1. monoclinic K$_{3}$Hg$_{2}$SbO$_{6}$ in C2/m: r²SCAN energy of formation -1.30 eV per atom
2. tetragonal Ni$_{2}$CoGa in I4/mmm: r²SCAN energy of formation -0.18 eV per atom
3. hexagonal Er$_{8}$CoGa$_{3}$ in P6$_{3}$mc: r²SCAN energy of formation -0.47 eV per atom
4. monoclinic C$_{14}$H$_{10}$ in P2$_{1}$: r²SCAN+rVV10 energy of formation 0.00 eV per atom [experimental value: formation enthalpy 0.04755 eV/atom (298.15 K, combustion calorimetry)]
5. GePO3F in P21/c: r²SCAN+rVV10 energy of formation -2.17 eV per atom
6. monoclinic Cs$_{3}$TbBi$_{2}$Te$_{6}$ in C2/m: r²SCAN+rVV10 energy of formation -1.05 eV per atom
7. rhombohedral FeVF$_{6}$ in R$\bar{3}$: r²SCAN+U energy of formation -2.91 eV per atom
8. rhombohedral Sr$_{3}$Ir$_{2}$O$_{9}$ in R$\bar{3}$c: r²SCAN energy of formation -1.86 eV per atom
9. rhombohedral La$_{2}$Mn$_{2}$Co$_{15}$ in R$\bar{3}$m: r²SCAN energy of formation -0.02 eV per atom
10. tetragonal SrTaNbIr$_{2}$ in I$\bar{4}$m2: r²SCAN energy of formation -0.52 eV per atom
11. tetragonal Ba$_{2}$Zn$_{4}$GeSi$_{3}$ in P$\bar{4}$m2: r²SCAN energy of formation -0.34 eV per atom
12. Y3Sc in Pmm2: r²SCAN energy of formation 0.04 eV per atom
13. La3PtSi3 in C2/m: r²SCAN energy of formation -0.98 eV per atom
14. tetragonal Ag$_{4}$Zn$_{3}$Al in I4/mmm: r²SCAN energy of formation -0.02 eV per atom
15. rhombohedral NaZn$_{4}$AsP$_{2}$ in R$\bar{3}$m: r²SCAN energy of formation -0.39 eV per atom
16. rhombohedral Ta$_{2}$Ni$_{3}$Si in R$\bar{3}$m: r²SCAN energy of formation -0.51 eV per atom